DFT results

Compound, Symmetry, Case, Functional, Remark, Result, measured
monoclinic ordered W0.75Mo0.25S0.5Se1.5, #6, +1.5% [010] uniaxial strain, PBE+D3(BJ), -, "hole effective mass mh* harmonically averaged over directions 0.791 m0; strain energy 2.394 meV atom⁻¹; σ (uniaxial, tension positive) 2.789 GPa", -
VSeS, P-6m2, -, HSE03, -, calculated VBM–CBM gap 0.0 eV, -
KTaO3, Pm-3m, -, HSE06@PBE, -, calculated minimum vertical band gap 4.471 eV, "smallest direct gap = 4.15 eV (295 K, spectroscopic ellipsometry)"
CrTi6C4Al, P-6m2, +0.5% biaxial strain in the (0001) plane, GGA-PBEsol, -, density of states within about 0.4 eV of the Fermi energy 0.455 states/eV per atom; spin polarization P close to the Fermi level 4.45 %; largest atomic spin magnetic moment 2.562 Bohr magnetons, -
tetragonal PS4Y, #82, -, GGA-PBE, doubtful: the cell is unstable against strain in DFT, elastic stiffness c11 41.88 GPa; elastic stiffness c12 11.19 GPa; elastic stiffness c13 10.15 GPa; elastic stiffness c33 17.49 GPa; elastic stiffness c44 6.84 GPa, -
tetragonal Co2FeNi, #123, -, EAM (force field), -, B0 161 GPa, -
chalcopyrite As2CdSi, #122, -, r2SCAN meta-GGA, -, calculated VBM–CBM gap 1.1 eV, "band gap = 1.6 eV (chalcopyrite, 298 K)"
tetragonal ordered PbZr0.5Ti0.5O3, #99, biaxially strained by -3.6% in the (100) plane, GGA-PBE, doubtful, cell length c 8.590 angstrom, -
Cd2SSe, P4/mmm, -0.8% uniaxial strain along [001], MACE-MPA-0 (machine-learned potential), -, softest optical mode frequency at q = 0 (negative if unstable) 26.84 cm-1, -
tetragonal Cl5Cs3Zn, #140, -3% [110] uniaxial strain, GGA-PBEsol, -, avg. transverse strain εT 0.782 %, -
orthorhombic AsCaCdI, #25, -, GGA-PBEsol, -, lattice parameter a 4.586 angstrom; unit-cell parameter b 4.877 angstrom; cell length c 6.661 angstrom; ρ 3.948 g/cm^3; average nearest-neighbor distance ⟨dNN⟩ 2.745 angstrom; smallest first-neighbour distance of cadmium 2.541 angstrom, -
TaW2N3, P-6m2, +1% biaxial strain in the (0001) plane, GGA-PBE, -, density of states within about 0.2 eV of the Fermi energy 0.432 states/eV per atom; strain energy 3.783 meV atom⁻¹; average in-plane stress (tensile positive) 6.232 GPa, -
orthorhombic Al2B3GaN6, #38, -, PBE+D3(BJ), -, lattice parameter a 5.690 angstrom; unit-cell parameter b 2.791 angstrom; cell length c 15.12 angstrom; ρ 3.321 g/cm^3; average nearest-neighbor distance ⟨dNN⟩ 1.571 angstrom, -
trigonal ordered SnS1.6Se0.4, #164, "ordered, space group P-3m1, 20% unlike pairs", DFT-LDA, -, E_form -0.5 eV atom⁻¹, -
trigonal ordered W0.5Mo0.5S2, #164, biaxially strained by -1% in the (0001) plane, CHGNet 0.3.0+D3(BJ) (machine-learned potential), -, cell volume per atom 17 Å³/atom, -
tetragonal AgNi, #123, -1.2% [001] uniaxial strain, GGA-PBEsol, -, magnetic moment 0.1 μB per atom, -